Simulation summary

r²SCAN run on perovskite LaTiO₃(100) (Pnma, orthorhombic), t_film = 11.2 Å finished: mean distance to the nearest neighbour = 2.049 Å, distance between the film's outermost nuclei = 10.22 Å, shortest distance between two atoms = 1.839 Å
r²SCAN run on Hf-Nb-Mo compound Hf₂NbMo₃ (R3̄m, rhombohedral) finished: lattice constant a = 5.350 Å, lattice constant c = 13.31 Å
WC run on Mn-Fe-Co compound Mn₂Fe₃Co₂, (110)-oriented slab, film thickness ~11 Å, plane indexed on the ordered lattice, Pd replacing the outermost Co atoms finished: density of states within about 0.2 eV of the Fermi level = 1.257 states/eV per atom, spin polarisation near the Fermi level = 2.09 %, largest spin moment on one atom = 2.679 μB
MACE-MPA-0 (machine-learned potential) run on ordered FeSc₂Si₁.₅Ge₀.₅ (Cm, monoclinic) finished: formation energy = -0.7 eV/atom
r²SCAN+SOC run on Ni₆SnTe₂ (nickel tin telluride) (I4mm, tetragonal), (100) facet, t_film = 3.7 Å finished: work function = 4.5 eV
rev-vdW-DF2 run on Hf2Pt9Ga (P4/mmm), neutral Pt vacancy (site 1 of 4), 24-atom cell finished: density of states within about 0.4 eV of the Fermi level = 0.398 states/eV per atom
HSE06 run on Ba₂CN₂BrI (Cm, monoclinic), neutral C-on-Br antisite, 28-site supercell finished: calculated widest gap near the Fermi level = 3.582 eV, calculated gap between filled and empty levels = 3.582 eV, net spin moment of the cell = 3 μB, largest spin moment on one atom = 2.397 μB
r²SCAN+D4 run on KBr₃ (potassium bromide) (R3̄m, rhombohedral), neutral K vacancy, 32-atom cell, Br-rich growth conditions (remark: doubtful: it includes the strain energy of another functional's geometry) finished: formation energy = 0.3 eV
WC run on hunchunite (Au₂Pb) finished: calculated gap between filled and empty levels = 0.000 eV
MACE-MPA-0 (machine-learned potential) run on Cu₂ZnSnSe₄ (copper zinc tin selenide) (I4̄2m, tetragonal), substitutional Zr impurity at the Sn site, 1 out of 5 finished: substitution energy = -1.8 eV
rVV10 run on CuInHf₂O₆ (copper indium hafnium oxide) (R3, rhombohedral), neutral In vacancy, 40 atoms per supercell, pure elements as reference finished: formation energy = 2.9 eV
r²SCAN run on RbLi2YCl6 (R-3), (11-20) surface, 9.7 Å film finished: surface energy = 0.3 J/m2
HISS run on Cd3Zn3S4Se2 (P-4m2), Te substituting for Se, 1 in 4 finished: calculated widest gap near the Fermi level = 2.286 eV, calculated gap between filled and empty levels = 2.286 eV
BEEF-vdW run on MgBeZn2O4 (I-42m), (100) surface, 8.8 Å film finished: calculated smallest direct gap = 0.772 eV
PBEsol+DMFT run on Pd-Au-Sn compound PdAu₄Sn (P1̄, triclinic) finished: largest lasting moment of a d shell in the paramagnet = 0.016 μB, largest instantaneous moment of a d shell = 0.629 μB, mass enhancement of the quasiparticles = 1.008
AM05 run on SrY₂O₄ (strontium yttrium oxide) (I4₁/amd, tetragonal), substitutional Na impurity at the Sr site, 1 out of 4 finished: calculated widest gap near the Fermi level = 4.009 eV, calculated gap between filled and empty levels = 0.000 eV [experiment: undoped SrY2O4 (Pnma): band gap 6.1 eV (vacuum-ultraviolet reflectance)]
SCAN+rVV10 run on MgY₂Te₄ (magnesium yttrium telluride) (C2/m, monoclinic), (010) facet, t_film = 6.4 Å (remark: doubtful: it includes the strain energy of another functional's geometry) finished: surface energy = 0.7 J/m2
PBEsol run on MgFe₃O₄ (magnesium iron oxide) (Pm3̄m, cubic) finished: Poisson's ratio (Hill average) = 0.343, longitudinal speed of sound in a polycrystal = 7.097 km/s, transverse speed of sound in a polycrystal = 3.470 km/s, elastic Debye temperature = 546.7 K
SevenNet-l3i5 (machine-learned potential) run on Ba₂PdSe (barium palladium selenide) (R3̄m, rhombohedral) (remark: without LO-TO splitting) finished: highest zone-center phonon = 100 cm-1
PBEsol run on NiAgIn2 (Imm2), (010) surface, 6.5 Å film (remark: doubtful: the cell's symmetry or starting geometry may have kept it from a lower structure) finished: work function = 4.3 eV
PBEsol run on Sr2CaI6, neutral Ca vacancy in a sheet, 45-atom cell, from the pure elements finished: formation energy = 6.7 eV
PBEsol run on Ba-Cu-Bi compound BaCuBi (P6₃/mmc, hexagonal), substitutional Ge impurity at the Bi site, 1 out of 8 finished: substitution energy = 0.6 eV
SevenNet-0 (machine-learned potential) run on Y-Zn-Al compound Y₂ZnAl (Fm3̄m, cubic), (110) facet, t_film = 12.6 Å finished: surface energy = 0.9 J/m2
r²SCAN run on Ga₆PSb₅ (C2, monoclinic) finished: formation energy = -0.3 eV/atom
PBEsol run on Sr-Cu-Al compound Sr₂Cu₃Al₆ (P31m, trigonal) finished: density of states within about 0.4 eV of the Fermi level = 0.452 states/eV per atom
PBEsol run on ε-In₂S₃, substitutional Ir impurity at the In site, 1 out of 12 finished: substitution energy = 0.7 eV
PBEsol run on Co-Cu-Sn compound CoCu₅Sn₆ (R3̄, rhombohedral), (112̄0) facet, t_film = 10.6 Å finished: work function = 4.4 eV
LDA run on In2AlPSb2 (Cm), Mg substituting for Al (next to 2 P and 2 Sb), 1 in 6 (remark: doubtful: it includes the strain energy of another functional's geometry) finished: substitution energy = 0.0 eV
MACE-MPA-0 (machine-learned potential) run on ZrSn₃S₈ (zirconium tin sulfide) (P2/m, monoclinic) (remark: doubtful: it includes the strain energy of another functional's geometry) finished: formation energy = -0.6 eV/atom
PBEsol run on ordered MgZn₁.₅Cd₀.₅Hf (Fmmm, orthorhombic) finished: density of states within about 0.4 eV of the Fermi level = 0.398 states/eV per atom, energy of mixing from MgHfZn2 and MgHfCd2 in the P4/mmm structure = 24.07 meV/atom
r²SCAN+SOC run on ordered Hf₀.₂₅Ti₀.₇₅MoC₂ (P2/m, monoclinic), neutral Hf-on-Ti antisite (site 2 of 2), 32 atoms per supercell, pure elements as reference (remark: doubtful: it includes the strain energy of another functional's geometry) finished: formation energy = 0.2 eV
r²SCAN run on Sr2BN2F (Pnma), In substituting for Sr (9-fold site), 1 in 16 finished: net spin moment of the cell = 1 μB, largest spin moment on one atom = 0.154 μB